We ran HSE06@PBE on In7GaTeSe7 (P3m1) and found that its computed smallest direct gap is 0.634 eV. Experiment gives Mg0.5Zn0.5O (alloy, P63mc) a band gap of 4.5 eV (film). We ran PBE on rhombohedral ordered Mg0.5Zn0.5O (#166) (-1.6% isotropic strain within the (0001) plane) and found that its computed smallest direct gap is 2.812 eV. We ran PBE on tetragonal CdSnO2 (#99) and found that its computed smallest direct gap is 1.033 eV. We ran PBEsol on a two-dimensional structure of Pb3GeSe4 and found that its computed smallest direct gap is 0.944 eV. When hexagonal GST147 (#164) (+1% [0001] uniaxial strain, lateral dimensions fixed) is calculated with rev-vdW-DF2, the computed smallest direct gap is 0.157 eV. Experimentally, CuAlS2 (I-42d) has a band gap of 3.49 eV (300 K, optical). We ran PBE+D3(BJ) on chalcopyrite copper aluminium disulphide and found that its computed smallest direct gap is 1.760 eV. In experiments on WSe2 (P63/mmc), the smallest direct gap is 1.78 eV (2H, single crystal, 117 K, A exciton series limit, n = 2 to 5, thickness above 200 nm, exciton absorption series). When 2H-tungsten(IV) selenide (#194) is calculated with rev-vdW-DF2, the computed smallest direct gap is 1.523 eV. When Hf2ZrSiO8 (I-4m2) (+1.5% biaxial strain in the (001) plane) is calculated with GW (G0W0@PBE), the computed smallest direct gap is 6.039 eV. We ran LDA on rhombohedral ordered Cs0.5K0.5F (#166) (in the unit cell of CsAgF2) and found that its computed smallest direct gap is 5.670 eV. When BiAl3O6 (R3) is calculated with PBE0@PBE, the computed smallest direct gap is 4.767 eV. When rhombohedral PbSi5N8 (#166) (+4.5% (0001) biaxial strain, out-of-plane dimension fixed) is calculated with HSE06@PBE, the computed smallest direct gap is 1.940 eV. We ran PBE+U on trigonal Cu2AlGaO4 (#164) and found that its computed smallest direct gap is 2.767 eV.